First-principles data

compound; space group; system; theory; remark; result; measured
PbSiCSn; Cm, no. 8; pressurized to 1 GPa; PET-MAD-S 1.6 (machine-learned potential); -; cell volume per atom 20.8 Å³ per atom; -
WMoO6; P4mm; -; DFT-r2SCAN; doubtful; electron effective mass 0.26 m₀; -
Ce₂SrPbO₆; R3, no. 146; -3% biaxial strain parallel to (112̄0); DFT-PBEsol; doubtful; electron effective mass 9.27 m₀; -
Ba₂TiSnO₆; P4/mmm, no. 123; -3% biaxial strain parallel to (110); DFT (LDA); -; "a-axis length 4.014 Å; length of lattice vector c 7.791 Å; mass per unit volume 7.114 g cm⁻³; avg. NN distance rNN 2.119 Å; min. Ti–1NN distance 1.879 Å; maximum first-shell Ti–neighbour separation r_max 2.007 Å"; -
Zr₃GeO₈; I4̄2m, no. 121; -; DFT-PBE; -; "a-axis length 5.039 Å; length of lattice vector c 10.56 Å; mass per unit volume 5.876 g cm⁻³; avg. NN distance rNN 1.962 Å; min. Zr–1NN distance 2.053 Å; maximum first-shell Zr–neighbour separation r_max 2.230 Å"; a = 5.005, c = 10.55 Å (neutron diffraction)
InGa₃TeSe₃; P3m1, no. 156; -; PBE0; -; theoretical smallest valence-to-conduction band gap at the same k-point 1.796 eV; -
GaAl₂; P3̄m1, no. 164; under uniaxial strain of -1.5% in the [0001] direction; PET-OMAD-S (machine-learned potential); -; cell volume per atom 16.4 Å³ per atom; -
L12 FePd₃; -; -; TPSS; -; total magnetic moment per atom 1.09 μ_B/atom; saturation moment per atom = 1.1 μB (magnetic induction)
W₂SSe₃; P3m1, no. 156; -; rev-vdW-DF2; -; hole effective mass (harmonic mean over directions) 0.851 m₀; -
BiSb; R3m; -; PET-OMAD-S (machine-learned potential); without LO-TO splitting; highest optical phonon frequency at Γ 116 cm-1; -
bcc elemental iron; Im3̄m, no. 229; pressurized to 4 GPa; DFT-PBE; -; total magnetic moment per atom 2.21 μ_B/atom; Fe (Im-3m) at ambient pressure: saturation moment per atom = 2.218 μB (0 K)
BaHf₃O₆; P4/mmm, no. 123; cell parameters taken from BaTi₃O₆; PBE+U; -; theoretical band-gap energy 0.00 eV; -
LaFe₄Sb₁₂; Im3̄, no. 204; -; DFT-PBE; -; "DOS near EF (about ±0.4 eV) 0.359 states/eV per atom; near-EF spin polarization -21.26 %"; -
half-Heusler MnPtSn; F4̄3m, no. 216; -; DFT-PBEsol; -; "mass per unit volume 10.68 g cm⁻³; avg. NN distance rNN 2.650 Å; a-axis length 6.120 Å; mean bond length between the Sn site and its 4 nearest neighbours 2.650 Å"; a = 6.25 Å (cubic half-Heusler, 300 K, powder XRD)
LaLuO3; P21/m; +2.4% biaxial strain in the (100) plane, other dimensions held; PBE+D3; -; theoretical band-gap energy 3.87 eV; LaLuO3 (Pnma): optical gap = 5.6 eV (at an unstated temperature, on a single crystal)
IrCoSi₄; R3̄m, no. 166; -; PET-OMat-S (machine-learned potential); -; elastic stiffness coefficient c44 62.74 GPa; -
Mn2GeB; Pmn21; -; DFT-r2SCAN; -; total magnetic moment per atom 1.13 μ_B/atom; -
BaCaTi2O6; Pmm2; -; MACE-MPA-0 (machine-learned potential); doubtful: it relaxed to a cell whose proportions differ from the given one's by over 8%; cell volume per atom 13.2 Å³ per atom; -
rutile stannic oxide; -; -; MS2; -; electron effective mass 0.19 m₀; electron mass = 0.3 m_e (density-of-states)
FePtNi; P3m1, no. 156; -2% biaxial strain parallel to (0001); PW91; -; total magnetic moment per atom 1.23 μ_B/atom; -
Mo₄SSeTe₆; Pm, no. 6; under uniaxial strain of -0.5% in the [010] direction; r2SCAN+D3(BJ); -; cell volume per atom 23.6 Å³ per atom; -
AsSbSTe₂; -; ultrathin sheet; DFT-PBEsol; doubtful; IP 4.61 eV; -
gallium(III) antimonide; -; -; DFT (LDA); -; "avg. NN distance rNN 2.623 Å; a-axis length 6.057 Å; mean bond length between the Ga site and its 4 nearest neighbours 2.623 Å"; a = 6.1 Å (zincblende, 298 K)
BiSb3Se4Te2; Pm; +3% biaxial strain in the (001) plane; PBE+D3(BJ); -; theoretical band-gap energy 0.19 eV; -
Al₃PAsSb; P3m1, no. 156; pressurized to 8 GPa; DFT-r2SCAN; -; theoretical band-gap energy 0.42 eV; -
MoSTe; -; sheet, -2% biaxial strain in its plane; Stillinger-Weber (force field); -; "ΔE vs. the undeformed cell 8.593 meV/atom; average in-plane stress (tensile positive) -2.200 N/m"; -
lead zirconate titanate 50/50; R3m, no. 160; -; SevenNet-l3i5 (machine-learned potential); -; total-energy difference E − E_Pmm2 4.83 meV/atom; -
K2NiF4-type dipotassium manganese tetrafluoride; -; -; DFT (LDA); -; cell volume per atom 15.3 Å³ per atom; -
YTaO4; P21; +1.6% biaxial strain in the (001) plane; PET-OMat-S+D3(BJ) (machine-learned potential); -; cell volume per atom 12.1 Å³ per atom; unstrained YTaO4 (P2/c): volume = 12.21 Å³/atom (diffraction)
MgZn₂O₃; P3̄m1, no. 164; -; HSEsol; doubtful: it includes the strain energy of another functional's geometry; energy relative to the ordered P2/m structure 1.906 meV/atom; -
Hf₃CoPd₂Ge₃; Amm2, no. 38; -; SevenNet-0 (machine-learned potential); -; lowest Γ-point phonon frequency excluding acoustic modes (imaginary reported as negative) 53.17 cm-1; -
In₃AlAs₄; Cm, no. 8; ordering with Cm symmetry, 46% of pairs unlike; DFT-PBE; -; theoretical band-gap energy 0.00 eV; -